DFT results

WC predicts that Cs3AgTe in #176 has a calculated band gap of 0.00 eV.
optB86b-vdW gives LaIrCo2 in #166 (fixed LaFeCo2 cell) a calculated band gap of 0.00 eV.
HSE06 predicts that cubic Laves phase YbCo2 has a volume of 16.8 Å³ per atom. As measured, it has a volume of 15.04 Å³/atom (diffraction).
evGW0@r²SCAN predicts that Ba2BeN2 in #139 has a calculated smallest direct gap of 1.745 eV.
PBEsol+SOC predicts that DyCoSi in #129 has a density of states within about 0.2 eV of the Fermi level of 2.338 states/eV per atom, a largest spin moment on one atom of 4.564 μB and a largest orbital moment on one atom, in size of 2.588 μB.
HSE06 gives Mg2Bi3As in #5 an energy of formation of -0.18 eV per atom.
r2SCAN predicts that Ga3B2P3Sb2 in R3m (+0.5% biaxial strain in the (0001) plane) has a density of states within about 0.2 eV of the Fermi level of 0.100 states/eV per atom, an energy relative to the unstrained cell of 0.516 meV/atom and a mean in-plane stress, positive in tension of 0.887 GPa.
HSE06 predicts that Ir2CoNiGe8 in #139 has an energy of formation of -0.18 eV per atom.